Comparing methods with experiment: electron-phonon coupling

### α-PdBi2 (C2/m)
| source | value | notes |
|---|---|---|
| experiment | 0.54 | alpha, monoclinic centrosymmetric, single crystal, by McMillan's formula, heat capacity with McMillan analysis |
| PBEsol + spin-orbit coupling | 0.51 | calculated |
| DFT-r2SCAN | 0.57 | calculated |

### LaB6 (Pm-3m)
| source | value | notes |
|---|---|---|
| experiment | 0.33 | by McMillan's formula, from superconducting transition temperature |
| linear response in PBEsol | 0.22 | calculated |
| DFT-PBEsol | 0.209 | calculated |
| DFT-r2SCAN | 0.225 | calculated |

### ZrRe2 (P63/mmc)
| source | value | notes |
|---|---|---|
| experiment | 0.69 | hexagonal C14 Laves (MgZn2-type), by McMillan's formula, heat capacity and Tc with McMillan inversion |
| experiment | 0.7 | hexagonal MgZn2-type C14 Laves phase, ceramic, by McMillan's formula, specific heat with McMillan formula |
| linear response in PBEsol | 0.89 | calculated |
| PBEsol + spin-orbit coupling | 0.88 | calculated |
| DFT-r2SCAN | 0.96 | calculated |

### NaBi (P4/mmm)
| source | value | notes |
|---|---|---|
| experiment | 0.62 | tetragonal, by McMillan's formula, heat capacity with McMillan formula |
| linear response in PBEsol | 0.88 | calculated |
| PBEsol + spin-orbit coupling | 0.47 | calculated |

### CaPd2P2 (I4/mmm)
| source | value | notes |
|---|---|---|
| experiment | 0.46 | single crystal, by McMillan's formula |
| linear response in PBEsol | 0.42 | calculated |
| DFT-PBEsol | 0.42 | calculated |
| DFT-r2SCAN | 0.47 | calculated |

### filled skutterudite SrPt4Ge12
| source | value | notes |
|---|---|---|
| experiment | 0.71 | polycrystal, by McMillan's formula, McMillan formula from Tc and calorimetric Debye temperature |
| PBEsol + spin-orbit coupling | 0.83 | calculated |
| DFT-r2SCAN | 1.04 | calculated |

### La7Rh3 (P63mc)
| source | value | notes |
|---|---|---|
| experiment | 0.64 | by McMillan's formula, McMillan formula from Tc and heat-capacity Debye temperature |
| DFT-r2SCAN | 0.87 | calculated |

### SnTaS2 (P63/mmc)
| source | value | notes |
|---|---|---|
| experiment | 0.57 | polycrystal, by McMillan's formula, McMillan formula from Tc and Debye temperature |
| experiment | 0.66 | by McMillan's formula, McMillan formula from Tc and Debye temperature |
| PBEsol + spin-orbit coupling | 0.51 | calculated |

### Heusler ScPd2Sn
| source | value | notes |
|---|---|---|
| experiment | 0.52 | polycrystal, by McMillan's formula, inverted McMillan formula from Tc and the Debye temperature |
| DFT-r2SCAN | 0.762 | calculated |
| PBEsol + spin-orbit coupling | 0.75 | calculated |
| DFT-PBEsol | 0.754 | calculated |

### La3Pd4Ge4 (Immm)
| source | value | notes |
|---|---|---|
| experiment | 0.55 | polycrystal, by McMillan's formula, McMillan formula from Tc and calorimetric Debye temperature |
| experiment | 0.48 | polycrystal, by McMillan's formula, McMillan formula from Tc and calorimetric Debye temperature |
| DFT-r2SCAN | 0.83 | calculated |

### NbReSi (P-62m)
| source | value | notes |
|---|---|---|
| experiment | 0.66 | hexagonal ZrNiAl-type, by McMillan's formula, heat capacity and Tc |
| linear response in PBEsol | 0.82 | calculated |

### LaRh3B2 (P6/mmm)
| source | value | notes |
|---|---|---|
| experiment | 0.43 | hexagonal kagome-layered structure, by McMillan's formula, heat capacity with McMillan formula |
| DFT-PBEsol | 0.751 | calculated |
| DFT-r2SCAN | 0.83 | calculated |
| linear response in PBEsol | 0.72 | calculated |